DFT results

Ag2HfF6 (P42/mnm) by r2SCAN → first-neighbor distance r(Hf–F) 2.00 angstrom, first-neighbor distance r(Ag–F) 2.39 angstrom
Pb2PtF8 (C2/m) by r²SCAN shifted to the HSE06 gap → long-wavelength index of refraction 1.80, high-frequency dielectric constant ε_∞ 3.23, real part of the complex refractive index at 589 nm 1.85, zero-frequency electronic birefringence Δn(0) 0.080, Δn at 589 nm 0.097, Abbe value 22
CrAl3 (C2/m) by r2SCAN → chromium 3d occupation number per atom 5.3, chromium 3d band centre (filled states only, Fermi level at zero) -1.81 eV, aluminum 3p occupation number per atom 2.2, aluminum 3p band centre (filled states only, Fermi level at zero) -4.07 eV
X1-Er2SiO5 by r2SCAN → volume per atom 12.1 A^3/atom; vs experimental value: volume 12.28 Å³/atom (diffraction)
LaBi3S6 (P21/m) by r²SCAN+rVV10 → B/G 2.35, v_l 3.48 km/s, shear wave velocity 1.81 km/s, average speed of sound 2.03 km/s, Debye temperature 204 K, minimal lattice thermal conductivity (k_min) 0.45 W/m·K
TiCoRuZn (P4mm) by r2SCAN → first-neighbor distance r(Co–Zn) 2.52 angstrom, first-neighbor distance r(Ti–Ru) 2.58 angstrom
Sc2FeAuC (P4/mmm) by r2SCAN (remark: metallic, and in good metals electrons carry most of the heat) → B/G 1.76, v_l 5.50 km/s, shear wave velocity 3.13 km/s, average speed of sound 3.48 km/s, Debye temperature 415 K, minimal lattice thermal conductivity (k_min) 1.0 W/m·K
ScMo2Fe9 (R-3m) by r2SCAN → volume per atom 13.2 A^3/atom
BaAg2VSeS3 (P1) by r2SCAN → spontaneous magnetization 0.060 T, degree of spin polarisation at the Fermi energy 79 %
Lu3Y13O24 (P1) by r2SCAN → first-neighbor distance r(Lu–O) 2.21 angstrom, first-neighbor distance r(Y–O) 2.23 angstrom
C17H14ClFN2O (P-1) by r²SCAN with spin–orbit coupling → r2SCAN+SOC band gap 2.91 eV
C9H16N2O3 (P-1) by r²SCAN+rVV10 shifted to the HSE06 gap → photon energy at which the direct absorption coefficient reaches 1 μm⁻¹ 5.45 eV, calculated absorption threshold measured from the band-gap energy 0.11 eV, photon energy at which the direct absorption coefficient reaches 10 μm⁻¹ 5.91 eV, α_dir(589 nm) 0.00 per μm, η_max of an ideal 0.5 μm thick solar cell (direct transitions only) 0.0 %